DFT results

- CoTa2O6 (P42/mnm): GGA-PBEsol volume 11.3 Å³/atom; vs experimental value: volume = 11.43 Å³/atom (diffraction)
- Ba2ZrTiO6 (No. 38): GGA-PBE lowest optical phonon at the zone centre (negative if imaginary) 81.42 cm⁻¹
- In6As3SbP2 (P31m): HSE03 computed band gap 0.61 eV
- silicon ditelluride, nanosheet: LDA density of states within about 0.2 eV of the Fermi level 0.441 states/eV per atom